DFT results

In the lab, Pd (Fm-3m) shows a bulk modulus of 181 GPa (fcc). Within BEEF-vdW, Pd (Fm-3m) is found to have a bulk modulus K of 145 GPa. Measurements on CsDyZnTe3 (Cmcm) find a = 4.384, b = 16.709, c = 11.619 Å (153 K, diffraction, on the paper's own axes). Within DFT (r2SCAN), CsDyZnTe3 (Cmcm) is found to have a unit-cell edge length a of 4.411 Å, a unit cell dimension b of 17.108 Å and a cell parameter along the c axis of 11.692 Å. AgBiP2Se6 (R-3) was studied in r²SCAN+rVV10, corrected for spin-orbit coupling, where its E_f equals -0.2 eV per atom. Within HSE06+D3, hexagonal HoMnO3 (P6_3cm) (remark: 4f moments left out) is found to have a total magnetic moment per atom of 0.3 μB/atom. As measured, Zr2Co (I4/mcm) has a volume of 18.62 Å³/atom (diffraction). Within DFT (PBEsol), Zr2Co (I4/mcm) is found to have an average volume per atom of 18 A^3/atom. rocksalt VO (Fm-3m) was studied in vdW-DF2 (remark: in its own antiferromagnetic order), where its total magnetic moment per atom equals 0.0 μB/atom. Experimentally, Ba3GeS5 (Pnma) has a = 12.053, b = 9.55, c = 8.598 Å (296 K, diffraction, on the paper's own axes). Within PBE+D3, Ba3GeS5 (Pnma) is found to have a unit-cell edge length a of 11.919 Å, a unit cell dimension b of 9.538 Å and a cell parameter along the c axis of 8.577 Å. Within LAK, Ti2GeC MAX phase is found to have a polycrystalline shear modulus G of 115 GPa, a polycrystalline Young's modulus E of 280 GPa, a ν_iso of 0.211, a second-order elastic constant C11 of 298 GPa, a second-order elastic constant C12 of 76.9 GPa and a second-order elastic constant C13 of 97.4 GPa.